When ordered NbAs0.5P0.5 (Cm, No. 8) is calculated with PET-MAD-S 1.6 (machine-learned potential), the compression modulus is 161 GPa. When SrMg2In (F-43m) is calculated with vdW-DF3-opt2 (remark: without LO-TO splitting), the highest-frequency Γ mode without LO–TO splitting is 187 cm^-1. We ran r²SCAN on Ag3Sb (Pmmn, No. 59) and found that its cell volume per atom is 19.5 Å3/atom. Experiment gives it a volume of 19.03 Å³/atom (diffraction). We ran r²SCAN on Cs2H2FCl3 (Fmm2, No. 42) (ε_[100] = +2.4%, uniaxial) and found that its maximum first-shell bond length around cesium is 3.559 Å and its average Poisson strain is -0.642 %.